Computed values

Pb₂NbTiO₆ (P4/mmm)
functional: DFT (LDA)
ΔHf: -2.5 eV atom⁻¹

PdNiSi₂ (P4mm), at 1.5 GPa
functional: optB88-vdW
calculated energy gap: 0.0 eV

GaNbC₂ (P6₃mc), -1.5% biaxial strain in the (11-20) plane
functional: DFT (PBEsol)
remark: without LO-TO splitting
highest optical phonon frequency at Γ: 775 cm-1

K₃Li₂VF₉ (Amm2)
functional: PBE+U
a-axis lattice constant: 14.45 angstrom
b lattice parameter: 5.720 angstrom
cell parameter along the c axis: 5.471 angstrom

NaLiSiH₆ (F4̄3m), +1% uniaxial strain along [111]
functional: PBEsol+D3(BJ)
calculated minimum vertical band gap: 1.877 eV

elemental silver (Ag) (R3̄m)
functional: GFN1-xTB (tight binding)
volume: 19 Å³ per atom
experiment: Ag (Fm-3m): volume = 17.05 Å³/atom (293 K, diffraction)

Cs₄HfSnCl₁₂ (R3̄m)
functional: DFT (LDA)
ΔHf: -2.2 eV atom⁻¹

BiSbSe₃, two-dimensional structure
functional: PBE+D3(BJ)
average in-plane Young's modulus Y2D: 67.14 N/m

SrCaHfZrO6 (F-43m), at 3 GPa
functional: DFT (PBEsol)
calculated energy gap: 3.5 eV

Mg2TlAlBr8 (Cmmm)
functional: DFT (PBEsol)
calculated density: 4.402 g/cc
average nearest-neighbor distance: 2.625 angstrom
a-axis lattice constant: 8.836 angstrom
b lattice parameter: 9.310 angstrom
cell parameter along the c axis: 8.430 angstrom
average distance from the Br site to its first coordination shell: 2.801 angstrom

CrW₃C₂N₂ (Fmm2), -2.4% biaxial strain in the (001) plane
functional: DFT (r2SCAN)
volume: 9 Å³ per atom

Ti₃Bi (P6₃/mmc)
functional: DFT (r2SCAN)
volume: 19 Å³ per atom

ScInAl₂As₄ (P4/mmm)
functional: DFT (PBE)
mean density of states in a window of roughly ±0.2 eV centred on EF: 0.316 states/eV per atom

carborundum (SiC) (Cm)
functional: TPSS
ΔHf: 0.3 eV atom⁻¹
experiment: SiC (β, cubic, F-43m): formation enthalpy = -65.3 kJ/mol (298 K)

aluminium tantalate (AlTaO₄) (C2/c)
functional: DFT (PBEsol)
shortest interatomic distance involving Al: 1.811 angstrom

ordered In₀.₇₅Ga₀.₂₅Se (P3m1), -2.4% uniaxial strain along [1-100]
functional: r²SCAN+D4
calculated minimum vertical band gap: 0.896 eV